Calculated properties

Li2N7Y6 (R-3m, no. 166) by r2SCAN meta-GGA → theoretical energy band gap 0.0 eV
hafnium trisulphide (P2_1/m, no. 11) by G0W0 with spin-orbit coupling → theoretical energy band gap 2.3 eV [measured: band gap 1.95 eV]
AsO2Tl (Pbcm, no. 57) by r2SCAN meta-GGA → theoretical energy band gap 2.5 eV
ZnSnO2F2 (Pmma) by HSE06 hybrid DFT → theoretical energy band gap 3.6 eV
ordered ZnZr0.875Ti0.125N2 (Pm, no. 6) by r2SCAN meta-GGA → theoretical energy band gap 2.6 eV
B5La3Rh9Si (P-6m2, no. 187) by r2SCAN meta-GGA → theoretical energy band gap 0.0 eV
cadmium metastannate (Pnma, no. 62) by r2SCAN meta-GGA → theoretical energy band gap 1.6 eV [measured: band gap 3.0 eV (powder)]
AlGaOs2RuSi3 (P-1, no. 2) by HSE06 hybrid DFT → theoretical energy band gap 0.8 eV